* ZrMo<sub>2</sub>Se<sub>5</sub>Te (space group P3m1, no. 156): HSE06 hybrid DFT (remark: doubtful: it includes the strain energy of another functional's geometry) formation enthalpy -0.68 eV per atom
* C<sub>2</sub>H<sub>6</sub>Cd (space group P2<sub>1</sub>/c, no. 14): rVV10 atomic volume 10.3 Å3/atom [measured: volume = 11.16 Å³/atom (150 K, diffraction)]